Calculated properties

We ran vdW-DF2 on silica (P6_222, #180) (under uniaxial strain of +0.5% in the [0001] direction) (remark: without LO-TO splitting) and found that its maximum zone-center phonon frequency (no LO-TO splitting) is 1125 1/cm. In experiments on unstrained SiO2 (rutile (stishovite), P42/mnm), the highest zone-centre phonon is 967 cm⁻¹ (Raman scattering).
When Mo2Nb4C3N3 (P3m1) is calculated with MACE-MPA-0 (machine-learned potential) (remark: without LO-TO splitting), the maximum zone-center phonon frequency (no LO-TO splitting) is 544 1/cm.
When CuAlTi2O6 (copper aluminum titanium oxide) (R3, #146) ((0001)-plane biaxial strain: +2.4%, cell clamped out of plane) is calculated with GGA-PBEsol (remark: without LO-TO splitting), the maximum zone-center phonon frequency (no LO-TO splitting) is 663 1/cm.
We ran PET-OMAD-S (machine-learned potential) on CaNPSn (R3m, #160) (remark: without LO-TO splitting) and found that its maximum zone-center phonon frequency (no LO-TO splitting) is 390 1/cm.
When Cl3Cs2I3Sn2 (P-4m2, #115) is calculated with MACE-MPA-0 (machine-learned potential) (remark: without LO-TO splitting), the maximum zone-center phonon frequency (no LO-TO splitting) is 197 1/cm.
When tetragonal yttrium oxychloride (P4/nmm, #129) ((110)-plane biaxial strain: +4.5%) is calculated with GGA-PBE (remark: without LO-TO splitting), the maximum zone-center phonon frequency (no LO-TO splitting) is 522 1/cm.
We ran GGA-PBEsol on KLiSnN2 (P-4m2) (+1% biaxial strain in the (100) plane, other dimensions held) (remark: without LO-TO splitting) and found that its maximum zone-center phonon frequency (no LO-TO splitting) is 548 1/cm.
When TlScF4 (thallium scandium fluoride) (P4/mmm, #123) (under uniaxial strain of +2% in the [001] direction) is calculated with GGA-PBEsol (remark: without LO-TO splitting), the maximum zone-center phonon frequency (no LO-TO splitting) is 516 1/cm.
We ran GGA-PBEsol on rock-salt sodium bromide (remark: without LO-TO splitting) and found that its maximum zone-center phonon frequency (no LO-TO splitting) is 137 1/cm. As measured, NaBr (Fm-3m) has a highest zone-centre phonon of 135 cm⁻¹ (film, far-infrared transmission).
We ran GGA-PBEsol on AsIn2N (P3m1, #156) (lattice fixed to that of In2NP) (remark: without LO-TO splitting) and found that its maximum zone-center phonon frequency (no LO-TO splitting) is 505 1/cm.
We ran MACE-MPA-0 (machine-learned potential) on the Ni-Au-Ag compound Ni2AuAg (Pmm2, #25) (remark: without LO-TO splitting) and found that its maximum zone-center phonon frequency (no LO-TO splitting) is 206 1/cm.
When AsClMg2 (P3m1, #156) is calculated with GGA-PBE (remark: without LO-TO splitting), the maximum zone-center phonon frequency (no LO-TO splitting) is 327 1/cm.
We ran PET-OMat-S (machine-learned potential) on PtCu3Al (R3m) (remark: without LO-TO splitting) and found that its maximum zone-center phonon frequency (no LO-TO splitting) is 323 1/cm.
We ran GGA-PBE on cubic barium titanate (remark: without LO-TO splitting) and found that its maximum zone-center phonon frequency (no LO-TO splitting) is 452 1/cm. In experiments on BaTiO3 (P4mm), the highest zone-centre phonon is 515 cm⁻¹ (single crystal, Raman).
When Al3PAsSb (P3m1) is calculated with PBEsol+D3 (remark: without LO-TO splitting), the maximum zone-center phonon frequency (no LO-TO splitting) is 426 1/cm.
When SrFe2SnO6 (strontium iron tin oxide) (P4/mmm, #123) is calculated with MACE-MPA-0 (machine-learned potential) (remark: without LO-TO splitting), the maximum zone-center phonon frequency (no LO-TO splitting) is 522 1/cm.
We ran SevenNet-0 (machine-learned potential) on Pt2Co2GeSi3 (Pm) (remark: without LO-TO splitting) and found that its maximum zone-center phonon frequency (no LO-TO splitting) is 330 1/cm.
We ran PBE+D3(BJ) on tantalum disulfide (R-3m, #166) (remark: without LO-TO splitting) and found that its maximum zone-center phonon frequency (no LO-TO splitting) is 379 1/cm. As measured, TaS2 (2H, P63/mmc) has a highest zone-centre phonon of 404 cm⁻¹ (single crystal, 300 K, Raman spectroscopy).
We ran PET-OMat-S (machine-learned potential) on C4Ge2PbSi5 (Pmm2, #25) (remark: without LO-TO splitting) and found that its maximum zone-center phonon frequency (no LO-TO splitting) is 685 1/cm.
We ran PET-OMat-S (machine-learned potential) on the Rh-Co-Ag compound RhCo2Ag (P3m1, #156) (remark: without LO-TO splitting) and found that its maximum zone-center phonon frequency (no LO-TO splitting) is 284 1/cm.
We ran PET-OMAD-S+D3(BJ) (machine-learned potential) on InGaAlN3 (indium gallium aluminum nitride) (Cm, #8) (remark: without LO-TO splitting) and found that its maximum zone-center phonon frequency (no LO-TO splitting) is 703 1/cm.
When Cr2Tl (I4/mmm) (+1.5% uniaxial strain along [001]) is calculated with GGA-PBEsol (remark: without LO-TO splitting), the maximum zone-center phonon frequency (no LO-TO splitting) is 339 1/cm.
We ran GGA-PBEsol on Mg4O8SiSn (P3m1, #156) (remark: without LO-TO splitting) and found that its maximum zone-center phonon frequency (no LO-TO splitting) is 892 1/cm.
We ran GGA-PBE on SnSiC2 (P-4m2) (+2.4% biaxial strain in the (001) plane, other dimensions held) (remark: without LO-TO splitting) and found that its maximum zone-center phonon frequency (no LO-TO splitting) is 645 1/cm.